First-principles data

Within PBE+U, Gd4B2C3 (No. 55) is found to have a maximum atom-resolved spin moment of 6.960 Bohr magnetons.

Fe2O3 (iron oxide) (No. 167) was studied in PBE+U, where its maximum atom-resolved spin moment equals 4.290 Bohr magnetons. As measured, Fe2O3 (α, corundum, R-3c) has an ordered moment of 5 μB (for Fe).

Within HSEsol, TiTaO4 (titanium tantalum oxide) (No. 65) is found to have a maximum atom-resolved spin moment of 0.734 Bohr magnetons.

ZrTiCr4 (P-3m1) was studied in DFT-PBE, where its maximum atom-resolved spin moment equals 0.000 Bohr magnetons.

Gd2TiAlO6 (gadolinium titanium aluminum oxide) (No. 225) was studied in DFT-PBEsol, where its maximum atom-resolved spin moment equals 6.539 Bohr magnetons.

Eu2Os3Tl10 (P4/mbm) was studied in PBE+U, where its maximum atom-resolved spin moment equals 6.730 Bohr magnetons.

intermetallic Ca3Fe4Ga4 (No. 217) was studied in DFT-PBE, where its maximum atom-resolved spin moment equals 1.800 Bohr magnetons.

CrMnP2S6 (C2) (+1.5% biaxial strain in the (001) plane, other dimensions held) was studied in DFT (LDA), where its maximum atom-resolved spin moment equals 3.790 Bohr magnetons.

Within DFT-PBEsol, cubic spinel CdCr2O4 (remark: doubtful) is found to have a maximum atom-resolved spin moment of 2.414 Bohr magnetons.

Within PBE+U, Li2Ni3AlO6 (lithium nickel aluminum oxide) (No. 5) is found to have a maximum atom-resolved spin moment of 1.740 Bohr magnetons.

Ba5ZrV4O15 (P1) was studied in DFT-r2SCAN, where its maximum atom-resolved spin moment equals 1.010 Bohr magnetons.

trigonal FePO4 (biaxial ε∥ = -1.5%, (11-20) plane) was studied in DFT-PBEsol (remark: not the ground state), where its maximum atom-resolved spin moment equals 3.960 Bohr magnetons, its strain energy per atom equals 1.457 meV atom⁻¹ and its ⟨σ∥⟩ (tension positive) equals -0.765 GPa. When FePO4 (Pnma) is measured, the ordered moment is 4.15 μB (for Fe, at 2 K, by neutron diffraction, on a powder).

Li2NiFeF7 (lithium nickel iron fluoride) (No. 74) was studied in DFT-r2SCAN, where its maximum atom-resolved spin moment equals 4.270 Bohr magnetons.

Within PBE+U, intermetallic Gd2Ru2Al (No. 64) is found to have a maximum atom-resolved spin moment of 6.940 Bohr magnetons.

Within DFT-r2SCAN, GdO (gadolinium oxide) (No. 160) is found to have a maximum atom-resolved spin moment of 6.845 Bohr magnetons.

A two-dimensional (2D) nanosheet of VTeSe was studied in DFT-PBE, where its maximum atom-resolved spin moment equals 1.286 Bohr magnetons.

LiMnNbO4 (lithium manganese niobium oxide) (No. 95) was studied in DFT-r2SCAN (remark: not the ground state), where its maximum atom-resolved spin moment equals 4.073 Bohr magnetons.

Within DFT-PBE, HfV3S4O4 (No. 65) (remark: doubtful) is found to have a maximum atom-resolved spin moment of 1.226 Bohr magnetons.

Within DFT-PBEsol, intermetallic IrMn (No. 123) (under uniaxial strain of -3% in the [110] direction) (remark: doubtful) is found to have a maximum atom-resolved spin moment of 1.026 Bohr magnetons.

Within DFT-PBE, a sheet of CeTe3 (+1% biaxial strain in its plane) is found to have a maximum atom-resolved spin moment of 0.625 Bohr magnetons.

Within DFT (LDA), K3FeF6 (potassium iron fluoride) (No. 225) is found to have a maximum atom-resolved spin moment of 4.279 Bohr magnetons.

Within PBE+U, Ca2FeVO6 (calcium iron vanadium oxide) (No. 12) is found to have a maximum atom-resolved spin moment of 4.260 Bohr magnetons.

Ag2VOF5 (P31) was studied in DFT-r2SCAN, where its maximum atom-resolved spin moment equals 0.000 Bohr magnetons.

Within PBE+U, BaMn2Ga2O6 (barium manganese gallium oxide) (No. 121) is found to have a maximum atom-resolved spin moment of 4.590 Bohr magnetons.

Ca2CoOsO6 (calcium cobalt osmium oxide) (No. 14) was studied in PBE+U, where its maximum atom-resolved spin moment equals 2.630 Bohr magnetons.

Ag5FeSi2O8 (No. 5) was studied in PBE+U, where its maximum atom-resolved spin moment equals 4.240 Bohr magnetons.

FeCr2Ge2O8 (No. 14) was studied in DFT-r2SCAN, where its maximum atom-resolved spin moment equals 3.730 Bohr magnetons.

MnPSe3 (No. 12) (keeping the MnPS3 lattice) was studied in LDA+U, where its maximum atom-resolved spin moment equals 4.312 Bohr magnetons. Experimentally, unstrained MnPSe3 (R-3) has an ordered moment of 4.74 μB (for Mn, 4.2 K, neutron powder diffraction).

MnNiP2S6 (No. 5) was studied in PBE0, where its maximum atom-resolved spin moment equals 4.354 Bohr magnetons.

YNiSn2O7 (yttrium nickel tin oxide) (No. 67) was studied in DFT-r2SCAN, where its maximum atom-resolved spin moment equals 0.960 Bohr magnetons.

TlFePO4 (No. 15) was studied in PBE+U, where its maximum atom-resolved spin moment equals 3.750 Bohr magnetons.

Within DFT-r2SCAN, Ca4Co6O13 (calcium cobalt oxide) (No. 42) is found to have a maximum atom-resolved spin moment of 2.870 Bohr magnetons.